Calculated properties

At the HSE06 hybrid DFT level, the (11-20) surface of KRhSe2 in R3m (7.7 Å film) shows a calculated minimum direct energy gap of 1.252 eV.

According to r2SCAN meta-GGA, the ordered Cd0.5Zn0.5Se0.75Te0.25 (11-20) surface in R3m (10.5 Å thick) has a calculated minimum direct energy gap of 1.680 eV.

According to GW (G0W0@r2SCAN), the (001) surface of LaBrI2 in P21/m (15.0 Å film) has a calculated minimum direct energy gap of 5.476 eV.

At the DFT (PBEsol) level, the AgCl (110) surface in P42/mnm (17.5 Å thick) (remark: doubtful: the cells may differ in a second way, such as a distortion that only some of them made, so their differences needn't come from the stated change) shows a calculated minimum direct energy gap of 1.484 eV. Experiment gives bulk AgCl (Fm-3m) a smallest direct gap of 5.15 eV (single crystal, direct transition at zone centre).

At the HSE06 hybrid DFT level, the Cu2SiSe3 (100) surface in Cmc21 (17.2 Å thick) shows a calculated minimum direct energy gap of 2.045 eV.

According to N12-SX, durangite (NaAlAsO4F) has a calculated minimum direct energy gap of 6.228 eV.

At the HISS level, the GaAl2N2P (11-20) surface in P3m1 (6.7 Å thick) shows a calculated minimum direct energy gap of 2.324 eV.

According to GW (G0W0@r2SCAN), a freestanding sheet of ordered HfS1.5Se0.5 in Pm (3-layer-thick film) has a calculated minimum direct energy gap of 2.037 eV.

According to DFT (PBEsol), the (001) surface of alpha-AgVO3 in C2/c (10.6 Å film) has a calculated minimum direct energy gap of 1.796 eV.

At the HISS level, a sheet of MgPbBr4 in P2/m (2 layers) shows a calculated minimum direct energy gap of 4.852 eV and a directional harmonic mean hole mass ⟨1/mh*⟩⁻¹ of 0.722 mₑ.

According to r2SCAN+rVV10, a sheet of PbSnTe2 in Amm2 (3 layers) has a calculated minimum direct energy gap of 0.494 eV.

At the HSEsol level, the HgPb2Br4 (110) surface in C2/m (4.2 Å thick) shows a calculated minimum direct energy gap of 3.082 eV.

According to DFT-LDA, a freestanding sheet of ordered GaTe0.25S0.75 in Cm (2-layer-thick film) has a calculated minimum direct energy gap of 1.053 eV.

At the HISS+SOC level, beta-CuI in P-3m1 shows a calculated minimum direct energy gap of 3.122 eV and a directional harmonic mean hole mass ⟨1/mh*⟩⁻¹ of 0.529 mₑ. Experiment gives CuI (F-43m) a hole mass of 1.4 m_e (from emission band temperature shift, exciton-electron collision emission). Experiment gives CuI (sphalerite, F-43m) a band gap of 2.95 eV (298 K, direct).

According to HSE06 hybrid DFT, the YTlSSe (11-20) surface in P63mc (10.1 Å thick) has a calculated minimum direct energy gap of 2.549 eV.

According to r2SCAN meta-GGA, A-type Y2O3 in P-3m1 has a calculated minimum direct energy gap of 5.200 eV. Experimentally, Y2O3 (bixbyite, Ia-3) has a band gap of 5.5 eV.

At the r2SCAN meta-GGA level, the Cd3SSeTe (10-10) surface in P63mc (3.8 Å thick) shows a calculated minimum direct energy gap of 1.840 eV.

According to HISS, the Rb2PdN2O4Cl2 (001) surface in Cmce (11.6 Å thick) has a calculated minimum direct energy gap of 4.638 eV.

According to HISS, ordered PdSe0.5S1.5 in Pc has a calculated minimum direct energy gap of 2.008 eV.

At the HSE06 hybrid DFT level, LiSrP in P63/mmc shows a calculated minimum direct energy gap of 2.160 eV.

According to HLE17, the BaI4 (100) surface in P-1 (11.5 Å thick) has a calculated minimum direct energy gap of 1.533 eV.

According to HISS, the BaCuAs (110) surface in I41md (6.2 Å thick) has a calculated minimum direct energy gap of 1.425 eV.

At the TM level, the In2Al2BAs5 (11-20) surface in R3m (4.0 Å thick) shows a calculated minimum direct energy gap of 1.655 eV.

According to HSEsol, NaAgF2 in C2/m has a calculated minimum direct energy gap of 4.987 eV.

According to HISS, MgCdZnSe3 in P63mc has a calculated minimum direct energy gap of 2.498 eV and a directional harmonic mean hole mass ⟨1/mh*⟩⁻¹ of 0.531 mₑ.

According to sX-LDA, a sheet of Sc2Se3 in R-3m (2 layers) has a calculated minimum direct energy gap of 2.680 eV. In the lab, bulk Sc2Se3 (Fddd) shows a band gap of 2.13 eV.

At the DFT-LDA level, a freestanding sheet of PbI2 in P3m1 (2-layer-thick film) shows a calculated minimum direct energy gap of 2.315 eV. As measured, PbI2 (R-3m) has a band gap of 2.8 eV (film, 2 layers, scanning tunnelling spectroscopy).

At the MGGAC level, the (11-20) surface of BaPtTe in P63/mmc (6.9 Å film) shows a calculated minimum direct energy gap of 0.886 eV.

At the r2SCAN meta-GGA level, the (11-20) surface of SrCaCu2As2 in P-3m1 (8.3 Å film) shows a calculated minimum direct energy gap of 0.787 eV.

According to DFT (PBEsol), ordered Na0.5Li0.5O in P63/mmc has a calculated minimum direct energy gap of 1.634 eV.

According to HISS, the (010) surface of Sr2SiO4 in Fddd (7.6 Å film) has a calculated minimum direct energy gap of 4.320 eV.

At the DFT (PBEsol) level, the YSc4N5 (100) surface in C2/m (13.9 Å thick) shows a calculated minimum direct energy gap of 0.248 eV.